Computed values

When unstrained Ag2O (Pn-3m) is measured, the volume is 17.98 Å³/atom (diffraction). According to PET-MAD-S 1.6 (machine-learned potential), hexagonal Ag$_2$O (P$\bar{3}$m1) ((0001) in-plane biaxial strain of +4.5%) has a volume of 14.7 Å³ per atom.